Simulation summary

Ba4InTaO8 (010) surface (Cmmm); r²SCAN; surface energy 0.59 J/m2
BaBi2O6 (P-31m); Boltzmann equation in r2SCAN; Wigner coherence term as a fraction of the total lattice thermal conductivity at 300 K (r2SCAN, Boltzmann transport) 3.28 %; max/min LTC anisotropy at 300 K (DFT-r2SCAN + BTE) 1.90; smallest principal value of the lattice thermal conductivity tensor at 300 K calculated with the r²SCAN functional 2.60 W m⁻¹ K⁻¹; r2SCAN BTE mode-averaged phonon linewidth normalized by frequency at 300 K 1.47 %; orientation-averaged phonon thermal conductivity at 300 K from r²SCAN Boltzmann transport calculations 4.17 W m⁻¹ K⁻¹
K2CuP (Cmcm); a model fitted to full electron-phonon transport (PBEsol, on bands fitted to HSE06's); highest direction-averaged electron power factor (PF), modelled by a fit to full matrix elements 4.0 μW/(cm K²)
Ba8In8O19 (Cm); PBE0 (remark: without LO-TO splitting); highest optical phonon frequency at Γ 654 cm-1
Y3GeSe2 (Immm); r²SCAN; ΔEf -1.82 eV atom⁻¹
Ba2PtAl (Amm2); r²SCAN; bulk modulus B0 32 GPa
Ca4SmO(BO3)3 (Cm); r2SCAN+rVV10; G 41 GPa; Young's modulus E 109 GPa
Mg5Pd2In4 (P21/c); r2SCAN, from the optical spectrum; Drude plasma frequency 4.76 eV
Er4Sb3 (I-43d); r2SCAN+rVV10, quasi-harmonic to first order; r2SCAN thermal pressure coefficient at 300 K 2.71 MPa/K; thermodynamic Grüneisen parameter at 300 K calculated using r²SCAN with van der Waals interactions 1.72; vdW-corrected r2SCAN CLTE at T = 300 K, averaged over the three axes 11.9 ppm/°C
Ta8Ir (I4/mmm); r2SCAN+rVV10; net spin moment 0.00 μB/atom
HfTiN (Cmmm); r²SCAN; r2SCAN resistivity of a square wire of width 8 nm at 300 K 22.2 micro-ohm cm
Zr4PbC3 (01-18) surface (R-3m); r²SCAN; WF 3.52 eV
NiSc7Br12 (R-3); r²SCAN (remark: the magnetic order is undecided); net spin moment 0.05 μB/atom
PaPb3 (Pm-3m), gap: HSE06, wavelength: 365, period: 100, width: 30, height: 150; PBEsol, with independent particles; index of refraction of the film at 365 nm 2.23; film k at 365 nm 3.51
Fe3S (I-4); r²SCAN; G 36 GPa; Young's modulus E 99 GPa [experimental value: shear modulus 46 GPa (tetragonal, magnetic, powder, 300 K, NRIXS with equation of state)]
Zr2Se3 (R-3); r²SCAN; ΔEf -1.57 eV atom⁻¹
ScTi2N2 (R-3m); r²SCAN; phonon-limited resistivity at 300 K along the most conductive direction (r2SCAN) 37.14 micro-ohm cm; resistivity ratio of the least conductive to the most conductive direction at the r2SCAN level 1.09; phonon contribution to the resistivity at 77 K (Ziman formula, r2SCAN meta-GGA) 2.41 micro-ohm cm; temperature coefficient of the phonon-limited resistivity at 300 K in r2SCAN 0.448 % per K; Drude mean free time of electrons at 300 K from the r2SCAN functional 12.6 fs; r2SCAN plasma frequency 3.19 eV
CsLiCrO4 (210) surface (F-43m), no spin; r²SCAN; surface energy 0.43 J/m2
Ca5Bi6O8Cl12 (Immm); HSE06; computed smallest direct gap 4.39 eV; ρ 4.93 g/cm³; E_compound − E_competing phases -12 meV atom⁻¹
chalcopyrite CdSnP2 (I-42d); HSE06; computed smallest direct gap 1.17 eV; computed band gap in the presence of spin-orbit coupling 1.16 eV; ρ 4.77 g/cm³; E_compound − E_competing phases -17 meV atom⁻¹ [experimental value: band gap 1.17 eV, band gap 1.14 eV, density 4.853 g/cm³ (chalcopyrite, X-ray)]
V3Fe (Pm-3n), (321) surface, no spin; PBEsol; WF 4.04 eV
C4N6 (Cmce); r2SCAN+rVV10; ΔEf 0.68 eV atom⁻¹
V2Mn3Ga (P-3m1); r²SCAN; mean atomic volume 13.5 A^3/atom
CaCd4Te5 (101) surface (I-4m2); r2SCAN+rVV10; surface energy 0.43 J/m2